{"formula": "rutile-type molybdenum(IV) oxide", "case": "(110) surface plane, 13.9 Å film", "lab value": "MoO2 (monoclinic distorted rutile, P21/c): work function 5.15 eV (VLEED)", "xc": "r2SCAN", "work function [eV]": 5.7}
{"formula": "ordered Hf0.5Zr1.5N", "sg": "Amm2", "xc": "r2SCAN", "density of states within about 0.2 eV of the Fermi level [states/eV per atom]": 0.425}
{"formula": "Fe6BSiGe", "sg": "P-6", "xc": "SevenNet-0 (machine-learned potential)", "volume [Å³/atom]": 11}
{"formula": "beta-lithium iron(II) phosphate", "case": "neutral P_Li, 28-atom cell, from the pure elements", "xc": "PBEsol", "defect formation energy [eV]": 6.6}